Calculated properties

At the rev-vdW-DF2 level, a 2D slab of SnVSSe3 in Pm, monoclinic (number of layers: 1) shows a net moment of 0.15 μB per atom.
At the GGA-PBEsol level, Mg incorporated on the Al sublattice (Mg_Al) (site 3 of 3) in Mo-Al compound MoAl5 in P6322, hexagonal (1 in every 40 substituted) shows a density of states within about 0.4 eV of the Fermi level of 0.209 states/eV per atom.
According to HSE06, the (100) facet of Ti5Ge (titanium germanide) in Cmmm, orthorhombic (slab thickness = 7.8 Å) has a work function of 3.78 eV.
At the HSE06 level, Cd3SnS4 in P4/mmm shows a density of states within about 0.4 eV of the Fermi level of 0.063 states/eV per atom.
At the GGA-PBEsol level, the (010) facet of CuInS2 (copper indium sulfide) in Pna21, orthorhombic (slab thickness = 11.6 Å) shows a theoretical smallest direct gap of 0.580 eV. Measurements on bulk CuInS2 (chalcopyrite, I-42d) find a band gap of 1.53 eV (single crystal, 300 K, spectroscopic ellipsometry).
According to r²SCAN, Cl incorporated on the O sublattice (Cl_O) (site 3 of 6) in Ca7CuPt2O12 (calcium copper platinum oxide) in C2, monoclinic (1 in every 24 substituted) has a net spin moment of the cell of 1 μB and a largest spin moment on one atom of 0.624 μB.
At the PET-OMat-S (machine-learned potential) level, Cd incorporated on the Au sublattice (Cd_Au) in SrAuP (strontium gold phosphide) in P63/mmc, hexagonal (1 in every 8 substituted) shows a substitution energy of 0.99 eV.
At the HISS level, PtIn5 in I4/mcm shows a density of states within about 0.4 eV of the Fermi level of 0.203 states/eV per atom.
At the HSE06 level, the (0001) facet of Fe-Co compound Fe4Co3 in R-3m, rhombohedral (slab thickness = 5.7 Å) (remark: doubtful: it includes the strain energy of another functional's geometry) shows a surface energy of 2.41 J/m².
At the SevenNet-l3i5 (machine-learned potential) level, CaPtP in P63/mmc shows a bulk modulus of 96 GPa.
At the GGA-PBEsol level, the (010) surface of RhNi3Si2 in Pmc21 (20.7 Å film) shows a density of states within about 0.2 eV of the Fermi level of 0.303 states/eV per atom.
At the r²SCAN level, Se incorporated on the Ta sublattice (Se_Ta) in B-Ta2O5 (1 in every 12 substituted) shows a lattice constant a of 12.82 Å, a lattice constant b of 4.897 Å, a lattice constant c of 5.521 Å, a mean distance from the doped site to its 6 nearest neighbours of 2.049 Å and a change in volume per atom of 0.365 %.
According to HSE06, a 2D slab of Ge2O3 in R-3, rhombohedral (number of layers: 1) has a theoretical band gap of 5.00 eV.
According to PET-OMat-S (machine-learned potential), La8P4Se3 in C2/m has a volume of 29.5 Å³ per atom.
At the PBEsol+DMFT level, the Co-Ni-Pt-Pd compound Co2NiPt7Pd2 in I4mm, tetragonal shows a largest lasting moment of a d shell in the paramagnet of 1.537 μB, a largest instantaneous moment of a d shell of 1.920 μB and a mass enhancement of the quasiparticles of 2.383.
According to LDA, the (110) facet of tetragonal GeP (slab thickness = 7.5 Å) has a density of states within about 0.2 eV of the Fermi level of 0.416 states/eV per atom.
At the GGA-PBEsol level, a neutral vacancy on the O sublattice (V_O) (next to 2 Ti) in Sr3Ti2SnO9 (strontium titanium tin oxide) in P-3m1, trigonal (30-site supercell) (remark: doubtful: the moment doesn't fit the electron count, so bands are partly filled on this k-mesh) shows a net spin moment of the cell of 0.795 μB and a largest spin moment on one atom of 0.177 μB.
According to r²SCAN, Ru incorporated on the Co sublattice (Ru_Co) in Fe-Co-Ni compound Fe6CoNi5 in P4/mmm, tetragonal (1 in every 4 substituted) has a density of states within about 0.4 eV of the Fermi level of 0.732 states/eV per atom, a spin polarisation near the Fermi level of -59.27 %, a net spin moment of the cell of 87.95 μB and a largest spin moment on one atom of 2.985 μB.
According to GGA-PBEsol, Cr5Ge3C in P63/mcm, hexagonal has a bulk modulus of 202 GPa.
At the HSE06 level, the (11-20) facet of alpha-Zr2N2S (slab thickness = 7.2 Å) shows a theoretical band gap of 1.81 eV. In experiments on Zr2N2S (P63/mmc), the optical gap is 2.9 eV (film, nanostructure, 99 nm, ellipsometry).
According to HSE06, the (100) facet of ordered Ta0.875Nb0.125 in I4/mmm, tetragonal (slab thickness = 11.6 Å) has a work function of 4.93 eV.
According to HSEsol, the (110) facet of MnRhTe (manganese rhodium telluride) in F-43m, cubic (slab thickness = 6.4 Å) has a net moment of 1.35 μB per atom.
At the OFR2 level, a neutral Rh-on-As antisite (Rh_As) in Ni2Rh2AsP in P4mm, tetragonal (24-site supercell) shows a spin polarisation near the Fermi level of -7.56 %, a net spin moment of the cell of 2.994 μB and a largest spin moment on one atom of 0.986 μB.
According to r2SCAN+SOC, the (10-10) facet of Ba2MgF6 (barium magnesium fluoride) in P-3m1, trigonal (slab thickness = 14.9 Å) (remark: doubtful) has a theoretical smallest direct gap of 5.962 eV.
At the r²SCAN level, Ba3Ti4O9 in R-3m shows a density of states within about 0.4 eV of the Fermi level of 0.327 states/eV per atom, a spin polarisation near the Fermi level of 60.50 % and a largest spin moment on one atom of 0.710 μB.
According to r²SCAN, a (110) film of CoPtCuAl5 (about 8 Å thick, with Ti for the outermost Al) has a density of states within about 0.2 eV of the Fermi level of 0.477 states/eV per atom.
At the optB88-vdW level, Zr4Ru7Si6 in Im-3m shows a density of states within about 0.4 eV of the Fermi level of 0.665 states/eV per atom.
According to r²SCAN, Sb substituting for Se (site 2 of 2) in SnSSe in R3m (1 in 8) has a theoretical gap between filled and empty levels of 0.000 eV.
According to r²SCAN, a neutral Ta-on-Nb antisite (site 3 of 4) in TaNb7P8 in Cmm2 (32-atom cell) has a density of states within about 0.4 eV of the Fermi level of 0.218 states/eV per atom.
According to GGA-PBEsol, PtNiSi in P4/nmm has a bulk modulus of 235 GPa.
According to HSE06, Ge substituting for Si in Cu7Si in Fm-3m (1 in 4) has a density of states within about 0.4 eV of the Fermi level of 0.188 states/eV per atom.
At the GGA-PBEsol level, BiCrF6 in R-3 shows a lattice constant a of 5.408 Å and a lattice constant c of 14.45 Å.